{"formula": "cubic Ti4Pd3CaO12", "sg": "Im-3, No. 204", "xc": "DFT-r2SCAN", "computed widest gap near the Fermi level [eV]": 0.774, "computed gap between filled and empty levels [eV]": 0.774}
{"formula": "trigonal ZnCd7Se5Te3", "sg": "P3m1, No. 156", "case": "V_Te⁰ (site 3 of 3), 48 atoms per supercell", "xc": "CAM-B3LYP", "computed widest gap near the Fermi level [eV]": 3.320, "computed gap between filled and empty levels [eV]": 3.320}
{"formula": "hexagonal GaYO3", "sg": "P6_3cm, No. 185", "case": "In_Ga, 1/6 substitution", "xc": "PBE0", "computed widest gap near the Fermi level [eV]": 5.213, "computed gap between filled and empty levels [eV]": 5.213}
{"formula": "tetragonal Ga2S2Te", "sg": "I4_1md, No. 109", "case": "Br_Te, 1/6 substitution", "xc": "DFT-HSE06", "computed widest gap near the Fermi level [eV]": 1.584, "computed gap between filled and empty levels [eV]": 0.438, "net spin moment of the cell [μB]": 1, "largest spin moment on one atom [μB]": 0.139}
{"formula": "monoclinic Ga3P2As", "sg": "C2/m, No. 12", "case": "P_i⁰, 36 atoms per supercell", "xc": "DFT-HSE06", "computed widest gap near the Fermi level [eV]": 0.444, "computed gap between filled and empty levels [eV]": 0.000}
{"formula": "tetragonal AlAgTe2", "sg": "I-42d, No. 122", "case": "C_Al, 1/8 substitution", "xc": "DFT-r2SCAN", "computed widest gap near the Fermi level [eV]": 0.874, "computed gap between filled and empty levels [eV]": 0.000, "experimental value": "undoped AlAgTe2 (I-42d): band gap = 2.27 eV (300 K, room-temperature measurement quoted from Tell et al.)"}
{"formula": "cubic Cd3BeSe4", "sg": "P-43m, No. 215", "case": "Tl_Cd, 1/12 substitution", "xc": "r²SCANh", "remark": "doubtful: the moment doesn't fit the electron count, so bands are partly filled on this k-mesh", "computed widest gap near the Fermi level [eV]": 0.908, "computed gap between filled and empty levels [eV]": 0.000, "net spin moment of the cell [μB]": 0.749, "largest spin moment on one atom [μB]": 0.154}
{"formula": "X1-Lu2SiO5", "case": "Nb_Lu (site 2 of 2), 1/8 substitution", "xc": "HSEsol", "computed widest gap near the Fermi level [eV]": 3.137, "computed gap between filled and empty levels [eV]": 2.568, "net spin moment of the cell [μB]": 2, "largest spin moment on one atom [μB]": 1.180, "experimental value": "undoped Lu2SiO5 (C2/c): optical gap = 6.6 eV (8 K)"}
{"formula": "triclinic Tl2SiSe3", "sg": "P-1, No. 2", "case": "V_Se⁰ (site 2 of 3), 36 atoms per supercell", "xc": "HISS", "computed widest gap near the Fermi level [eV]": 2.273, "computed gap between filled and empty levels [eV]": 2.273, "experimental value": "undoped Tl2SiSe3 (phase not stated): band gap = 2.1 eV"}
{"formula": "trigonal LiRbTeCl6", "sg": "P312, No. 149", "case": "Li_i⁰, 27 atoms per supercell", "xc": "DFT-HSE06", "remark": "doubtful: the run may have ended in a false, metastable or unconverged electronic or spin state", "computed widest gap near the Fermi level [eV]": 2.996, "largest spin moment on one atom [μB]": 0.191}
{"formula": "BiCrS3", "sg": "P-1", "case": "Sn substituting for Bi, 1 in 6", "xc": "B3PW91", "remark": "doubtful", "computed widest gap near the Fermi level [eV]": 0.596, "computed gap between filled and empty levels [eV]": 0.596}
{"formula": "monoclinic Fe2KRbSe4", "sg": "C2, No. 5", "case": "Sb_Se (5-fold site), 1/16 substitution", "xc": "DFT-HSE06", "remark": "doubtful", "computed widest gap near the Fermi level [eV]": 0.942}
{"formula": "triclinic Bi3SbO7", "sg": "P-1, No. 2", "xc": "HSE12s", "computed widest gap near the Fermi level [eV]": 3.742, "computed gap between filled and empty levels [eV]": 3.742, "experimental value": "band gap = 2.71 eV (powder, UV-vis diffuse reflectance)"}
{"formula": "tetragonal ZnCdMgO3", "sg": "P-4m2, No. 115", "xc": "DFT-PBEsol", "computed widest gap near the Fermi level [eV]": 0.691, "computed gap between filled and empty levels [eV]": 0.691}
{"formula": "cubic VCsN2", "sg": "Fd-3m, No. 227", "xc": "MS-B86bl", "computed widest gap near the Fermi level [eV]": 0.742, "computed gap between filled and empty levels [eV]": 0.742}
{"formula": "monoclinic YLaK2O4", "sg": "P2/m, No. 10", "xc": "sX-LDA", "computed widest gap near the Fermi level [eV]": 4.774, "computed gap between filled and empty levels [eV]": 4.774}
{"formula": "monoclinic Hf3Sr2S8", "sg": "C2/m, No. 12", "case": "Cl_S (site 1 of 3), 1/16 substitution", "xc": "DFT-HSE06", "computed widest gap near the Fermi level [eV]": 2.580, "computed gap between filled and empty levels [eV]": 0.000}
{"formula": "monoclinic Al2CaO4", "sg": "P2_1/m, No. 11", "case": "Cd_Ca, 1/4 substitution", "xc": "DFT-HSE06", "computed widest gap near the Fermi level [eV]": 5.573, "computed gap between filled and empty levels [eV]": 5.573}
{"formula": "orthorhombic Hf2PbCaO6", "sg": "Imm2, No. 44", "xc": "BLYP", "computed widest gap near the Fermi level [eV]": 3.456, "computed gap between filled and empty levels [eV]": 3.456}
{"formula": "orthorhombic Ca3C3Cl2", "sg": "Cmcm, No. 63", "xc": "DFT-HSE06", "remark": "doubtful", "computed widest gap near the Fermi level [eV]": 2.021}
{"formula": "monoclinic CuNaRbP", "sg": "P2_1/m, No. 11", "case": "V_Cu⁰, 32 atoms per supercell", "xc": "DFT-HSE06", "computed widest gap near the Fermi level [eV]": 0.904, "computed gap between filled and empty levels [eV]": 0.046, "net spin moment of the cell [μB]": 1, "largest spin moment on one atom [μB]": 0.172}
{"formula": "triclinic Al7As2Sb5", "sg": "P1, No. 1", "case": "Sb_Al⁰ (site 7 of 7), 42 atoms per supercell", "xc": "DFT-HSE06", "computed widest gap near the Fermi level [eV]": 0.419, "computed gap between filled and empty levels [eV]": 0.073, "net spin moment of the cell [μB]": 0.000, "largest spin moment on one atom [μB]": 0.000}
{"formula": "monoclinic MnZnY2O6", "sg": "C2/m, No. 12", "case": "Sb_Mn, 1/4 substitution", "xc": "DFT-HSE06", "computed widest gap near the Fermi level [eV]": 2.458, "computed gap between filled and empty levels [eV]": 2.458, "net spin moment of the cell [μB]": 10, "largest spin moment on one atom [μB]": 3.470}
{"formula": "monoclinic Hg2Cd2MgTe5", "sg": "Cm, No. 8", "case": "substitutional vanadium on the cadmium site (site 2 of 2), 1/6 substitution", "xc": "DFT-HSE06", "remark": "doubtful", "computed widest gap near the Fermi level [eV]": 0.823}
{"formula": "SbTaO4", "sg": "Pnna", "case": "N substituting for O (2-fold site), 6.25% N", "xc": "PBEsol+SOC", "remark": "doubtful", "computed widest gap near the Fermi level [eV]": 1.754, "experimental value": "undoped SbTaO4 (Pna21): band gap = 3.7 eV (powder, diffuse reflectance)"}
{"formula": "AgAlO2", "sg": "P63/mmc", "case": "W substituting for Al, 1 in 8", "xc": "DD-RSH-CAM", "computed widest gap near the Fermi level [eV]": 2.050, "computed gap between filled and empty levels [eV]": 0.388, "net spin moment of the cell [μB]": 3, "largest spin moment on one atom [μB]": 1.474, "experimental value": "undoped AgAlO2 (Pna21): band gap = 2.95 eV (powder)"}
{"formula": "2H-SnS2", "case": "Li_Sn, 1/9 substitution", "xc": "HSE06+D3(BJ)", "remark": "doubtful: the moment doesn't fit the electron count, so bands are partly filled on this k-mesh", "computed widest gap near the Fermi level [eV]": 1.331, "computed gap between filled and empty levels [eV]": 0.000, "net spin moment of the cell [μB]": 0.752, "largest spin moment on one atom [μB]": 0.088, "experimental value": "undoped SnS2 (CdI2 type, berndtite, P-3m1): band gap = 2.2 eV"}
{"formula": "tetragonal Al2MgO4", "sg": "I4_1/amd, No. 141", "case": "Te_Al, 1/8 substitution", "xc": "DFT-HSE06", "computed widest gap near the Fermi level [eV]": 1.737, "computed gap between filled and empty levels [eV]": 1.737, "net spin moment of the cell [μB]": 1, "largest spin moment on one atom [μB]": 0.510}
{"formula": "InNaGe2O6 pyroxene", "xc": "DFT-HSE06", "computed widest gap near the Fermi level [eV]": 4.398, "computed gap between filled and empty levels [eV]": 4.398}
{"formula": "melilite-type V2CoK2O7", "case": "v_O⁰ (next to 1 Co and 1 V), 24 atoms per supercell", "xc": "DFT-r2SCAN", "computed widest gap near the Fermi level [eV]": 0.869, "computed gap between filled and empty levels [eV]": 0.471}
{"formula": "trigonal Ga2InP2As", "sg": "P3m1, No. 156", "case": "Se_As (site 2 of 2), 1/6 substitution", "xc": "DFT (LDA)", "computed widest gap near the Fermi level [eV]": 0.219, "computed gap between filled and empty levels [eV]": 0.000}
{"formula": "tetragonal Cu2AgPSe4", "sg": "I-42m, No. 121", "case": "Co_Cu, 1/8 substitution", "xc": "DFT-HSE06", "remark": "doubtful: the moment doesn't fit the electron count, so bands are partly filled on this k-mesh", "computed widest gap near the Fermi level [eV]": 1.113, "computed gap between filled and empty levels [eV]": 0.000, "net spin moment of the cell [μB]": 2.25, "largest spin moment on one atom [μB]": 2.343}